Q: What does DFT (LDA) give for PbS2 (P4_2/mnm)?
A: The lowest ω_opt(Γ) (< 0 if imaginary) is -89.09 cm^-1.

Task: estimate the DFT-PBEsol result for Hg5ZnSe2Te4 (P3m1).
Answer: lowest ω_opt(Γ) (< 0 if imaginary) 15.02 cm^-1

Measurements on MgSb2O6 (bystromite, P42/mnm) find a refractive index of 1.885 (at 589 nm).
Q: What does r2SCAN+D3(BJ) give for MgSb2O6 (C2/m)?
A: The lowest ω_opt(Γ) (< 0 if imaginary) is -54.27 cm^-1, the mean high-frequency relative permittivity is 3.716 and the polarization-averaged long-wavelength refractive index is 1.928.

Q: What does DFT-PBEsol give for Mg3Sc3Cu2 (P-62m)?
A: The lowest ω_opt(Γ) (< 0 if imaginary) is 70.51 cm^-1.

Q: What does DFT (LDA) give for TlZnF3 (Pm-3m)?
A: The lowest ω_opt(Γ) (< 0 if imaginary) is 85.51 cm^-1.

Q: What does DFT-PBEsol give for Nb2AlC (R-3m) (biaxial ε_∥ = -1.5%, (0001) plane)?
A: The lowest ω_opt(Γ) (< 0 if imaginary) is 169.4 cm^-1.

When CaMg2Bi2 (P-3m1) at ambient pressure is measured, the thermal conductivity is 2.91 W/(m K) (polycrystal, 295 K, less the electrons' part, measured total less Wiedemann-Franz electronic part). When CaMg2Bi2 (P-3m1) at ambient pressure is measured, the thermal conductivity is 2.9 W/(m K) (polycrystal, 302 K, less the electrons' part).
Task: estimate the DFT-r2SCAN result for CaMg2Bi2 (P-3m1) (pressurized to 0.5 GPa).
Answer: lowest ω_opt(Γ) (< 0 if imaginary) 59.45 cm^-1, directionally averaged lattice thermal conductivity κ_L at 300 K 5.339 W/mK, lattice thermal conductivity κ_⊥ (normal to c) at 300 K 5.330 W/mK, c-axis component of the lattice thermal conductivity tensor at 300 K 5.358 W/mK and κ_l,avg (300 K, no isotope scattering) 5.370 W/mK

Task: estimate the DFT-PBEsol result for YNbSn (P4/nmm).
Answer: lowest ω_opt(Γ) (< 0 if imaginary) 82.36 cm^-1